DFT results

Formula, Symmetry, experimental value, Theory, Remark, Result
CrV3O8, "C2/m, #12", -, r2SCAN+U, -, largest local moment 2.35 μB; volume magnetization μ_0M 0.50 T; absolute value of the spin polarization at E_F 100 %; energy gain of the FM state over the most stable alternative spin configuration 19 meV per magnetic atom
LuFeB4, Cmmm, -, r2SCAN meta-GGA, -, largest local moment 1.51 μB; volume magnetization μ_0M 0.30 T; absolute value of the spin polarization at E_F 8 %; energy gain of the FM state over the most stable alternative spin configuration 1 meV per magnetic atom
ZnFeCrO4 spinel, "Imma, #74", -, r2SCAN meta-GGA, -, largest local moment 3.91 μB; volume magnetization μ_0M 0.32 T; energy gain of the FM state over the most stable alternative spin configuration -64 meV per magnetic atom
CsTcBr3, "Pm-3m, #221", -, r2SCAN+rVV10, -, largest local moment 3.62 μB; volume magnetization μ_0M 0.00 T; energy gain of the FM state over the most stable alternative spin configuration -307 meV per magnetic atom
GdMnB2, "Pnma, #62", -, r2SCAN meta-GGA, -, largest local moment 7.14 μB; volume magnetization μ_0M 1.14 T; absolute value of the spin polarization at E_F 68 %; energy gain of the FM state over the most stable alternative spin configuration -145 meV per magnetic atom
NaCrF3, "Pnma, #62", -, r2SCAN meta-GGA, -, largest local moment 3.07 μB; volume magnetization μ_0M 0.00 T; energy gain of the FM state over the most stable alternative spin configuration -4 meV per magnetic atom
La2NiFeO6, "R-3, #148", -, r2SCAN+U, the magnetic order is undecided, largest local moment 3.73 μB; volume magnetization μ_0M 0.59 T; absolute value of the spin polarization at E_F 100 %; energy gain of the FM state over the most stable alternative spin configuration 4 meV per magnetic atom
AgMnF6, "P-1, #2", -, r2SCAN+rVV10, the magnetic order is undecided, largest local moment 2.37 μB; volume magnetization μ_0M 0.24 T; energy gain of the FM state over the most stable alternative spin configuration 1 meV per magnetic atom
Li2MgMn3O8, "R-3m, #166", "Li2MgMn3O8 (P4332): net moment = 0.643 μB/atom (roughly, at 1.8 K, by magnetisation measurements, on a polycrystal); Li2MgMn3O8 (cation-ordered cubic spinel, P4332): ordered moment = 3 μB (powder, for Mn, 1.8 K, SQUID magnetisation isotherm up to 7 T)", r2SCAN meta-GGA, -, largest local moment 2.54 μB; volume magnetization μ_0M 0.00 T; energy gain of the FM state over the most stable alternative spin configuration -0.7 meV per magnetic atom
GdMg4Pd3Ag2, P2/m, -, r2SCAN meta-GGA, -, largest local moment 7.07 μB; volume magnetization μ_0M 0.00 T; absolute value of the spin polarization at E_F 0.0 %
GdPt2Pb, "P63/mmc, #194", -, DFT (PBE), -, largest local moment 6.96 μB; volume magnetization μ_0M 0.00 T; absolute value of the spin polarization at E_F 0.0 %; energy gain of the FM state over the most stable alternative spin configuration -2 meV per magnetic atom
U2TaC3, P63/mmc, -, r2SCAN meta-GGA, -, largest local moment 1.18 μB; volume magnetization μ_0M 0.00 T; absolute value of the spin polarization at E_F 0.0 %; energy gain of the FM state over the most stable alternative spin configuration -13 meV per magnetic atom
UPt2B, "P6222, #180", -, DFT (PBE), -, largest local moment 2.21 μB; volume magnetization μ_0M 0.45 T; absolute value of the spin polarization at E_F 68 %; energy gain of the FM state over the most stable alternative spin configuration 17 meV per magnetic atom
FeTaO4, P2/c, "FeTaO4 (P42/mnm): ordered moment = 2.96 μB (for Fe, 77 K)", r2SCAN meta-GGA, -, largest local moment 3.91 μB; volume magnetization μ_0M 0.00 T
Mg2CrReO6, "R3, #146", -, r2SCAN+rVV10, -, largest local moment 2.35 μB; volume magnetization μ_0M 0.00 T; energy gain of the FM state over the most stable alternative spin configuration -29 meV per magnetic atom
Mo2HF7, I41md, -, r2SCAN+U, -, largest local moment 1.74 μB; volume magnetization μ_0M 0.00 T; energy gain of the FM state over the most stable alternative spin configuration -23 meV per magnetic atom